Calculated properties

- KNaFeCl4 [No. 4]: r2SCAN+U+rVV10 calculated energy band gap 3.07 eV
- Ba2TaMoN5 [No. 36]: HSE06 calculated energy band gap 2.38 eV
- CuTeF6 [No. 15]: r²SCAN calculated energy band gap 0.67 eV
- uranium nitride bromide [No. 129]: HSE06 calculated energy band gap 1.80 eV
- C8H9ClN4O [No. 2]: HSE06 calculated energy band gap 4.34 eV
- RbAgCoBr4 [P21/m]: HSE06 calculated energy band gap 3.57 eV
- La3CoPd [P21/c]: r²SCAN calculated energy band gap 0.00 eV
- Mg2CrO2(BO3) [Pbam]: HSE06 calculated energy band gap 5.00 eV
- Fe3(PO4)2·4H2O [No. 14]: HSE06 calculated energy band gap 4.15 eV
- PbEuTe2 [No. 123]: HSE06 calculated energy band gap 1.33 eV
- cubic double perovskite Sr2GaSbO6: HSE06 calculated energy band gap 2.96 eV; vs measured: Sr2GaSbO6 (I4/m): band gap 3.52 eV (powder, 295 K, diffuse reflectance)
- SrLaVO4 [No. 9]: HSE06 calculated energy band gap 2.67 eV